Simulation summary

r2SCAN meta-GGA gives Cd3Mg3S4Te2 (space group Pm, #6) a unit-cell edge length a of 7.310 Å, a b-axis length of 4.259 Å and a length of lattice vector c of 10.43 Å. r2SCAN+D3(BJ) predicts that the (100) facet of MgRb2ClBr3 (space group Immm, #71) (d_slab = 5.0 Å) has a surface energy of 0.25 J m⁻². r2SCAN+rVV10 gives the (10-10) facet of Fe3V2Si (space group P63/mmc, #194) (d_slab = 4.0 Å) (remark: doubtful) a magnetization M of 0.99 μB per atom. SOGGA11 predicts that Pt on the Pd site (PtPd) (site 1 of 3) in AlGa3Pd4La2 (space group C222, #21) (1-in-12 replacement) has a N(E) within ~0.4 eV of E_F of 0.653 states/eV per atom. HISS predicts that Al3ZnCa3Ge2 (space group P-62m, #189) has a N(E) within ~0.2 eV of E_F of 0.247 states/eV per atom. r2SCAN meta-GGA gives the (100) facet of SnAg2BeTe4 (space group I-42m, #121) (d_slab = 6.1 Å) a mean distance to the closest neighbouring atom of 2.616 Å, a z_max − z_min of the slab's atomic positions of 5.967 Å and a minimum interatomic distance of 2.525 Å. DFT (PBEsol) gives a neutral Ag-site vacancy (VAg) in a sheet of AgBrCl (calculated in a cell of 36 atoms) a N(E) within ~0.4 eV of E_F of 0.699 states/eV per atom. mBJ predicts that MnZrSrBaO6 (space group F-43m, #216) (remark: not the ground state; doubtful) has an effective mass of electrons of 0.95 m_e. MACE-MPA-0 (machine-learned potential) predicts that In3AlZn4La4 (space group Pm, #6) has an enthalpy of formation of -0.46 eV atom⁻¹. r2SCAN+D3(BJ) predicts that Hf2PSe2 (space group R-3m, #166) has a unit-cell edge length a of 3.695 Å, a length of lattice vector c of 27.66 Å, a density of 8.315 g/cm^3, a mean distance to the closest neighbouring atom of 2.629 Å and a mean layer spacing of 9.220 Å. DFT (PBEsol) gives CoCdLi2N2 (space group Cm, #8) (remark: doubtful: a reported test of magnetic order or of stability may not show what is said of it) a G_VRH of 31.22 GPa and an E_VRH of 82.37 GPa. DFT (PBEsol) gives a neutral Fe vacancy in FePd2Ni5 (space group I4/mmm) (32-atom cell) a N(E) within ~0.4 eV of E_F of 1.238 states/eV per atom, an electron spin polarization in an energy window around E_F of -46.47 %, a total magnetic moment per cell of 22.89 μB and a largest local magnetic moment (spin contribution) of 2.851 μB. optB88-vdW gives ZrTe3 (space group P21/m, #11) a N(E) within ~0.4 eV of E_F of 0.307 states/eV per atom. vdW-DF-cx gives a (100) thin film of Al2Ga2Mn3 (film thickness ~8 Å, plane indexed on the ordered lattice, Tl replacing the outermost Al atoms) a N(E) within ~0.2 eV of E_F of 0.695 states/eV per atom, an electron spin polarization in an energy window around E_F of -22.37 % and a largest local magnetic moment (spin contribution) of 3.151 μB. DFT (PBEsol) predicts that a neutral Zn-site vacancy (VZn) (site 1 of 2) in Zn3CuHf4 (space group P4/mmm, #123) (calculated in a cell of 32 atoms) has a N(E) within ~0.4 eV of E_F of 0.829 states/eV per atom. r2SCAN-L gives Nb4Se7S (space group P3m1, #156) (remark: doubtful: it includes the strain energy of another functional's geometry) an enthalpy of formation of -0.94 eV atom⁻¹. DFT-LDA predicts that K2Ge2F4ICl (space group Pm, #6) has a calculated band gap of 2.36 eV. r2SCAN meta-GGA gives the (101) facet of Nb5Se4 (space group I4/m, #87) (d_slab = 6.4 Å) a work function φ of 3.84 eV. HSE06 hybrid DFT predicts that AgCuAu2Ge8P8 (space group P2, #3) (remark: doubtful: it includes the strain energy of another functional's geometry) has an energy of mixing ΔE_mix (reference states: AuAgGe4P4 and AuCuGe4P4, both in space group P2/c) of 0.061 meV/atom. rev-vdW-DF2 predicts that a 2D form of SnGeS3 (space group P21/c, #14) (1 monolayer) has a calculated band gap of 1.83 eV. As measured, bulk SnGeS3 (P21/c) has a band gap of 2.23 eV. PET-OMAD-S (machine-learned potential) predicts that Ag2ZnGeS4 (space group Pmn21) has a G_VRH of 20.73 GPa, an E_VRH of 56.29 GPa, a Hill-averaged Poisson ratio of 0.357, a longitudinal sound speed in the polycrystalline material of 4.413 km/s, a v_t (polycrystal) of 2.079 km/s and a Debye temperature from elastic constants of 253.1 K. DFT (PBEsol) gives ScSbTe3 (space group Pnma, #62) a calculated band gap of 0.62 eV. r2SCAN+rVV10 gives the (010) facet of Pt3FeV2 (space group Cmmm, #65) (d_slab = 17.0 Å) (remark: not the ground state; doubtful: it includes the strain energy of another functional's geometry) a surface energy of 2.88 J m⁻². vdW-DF3-opt2 predicts that the (110) facet of Ti2Bi2O7 (space group C2/m, #12) (d_slab = 11.2 Å) has a VBM depth below vacuum of 6.37 eV.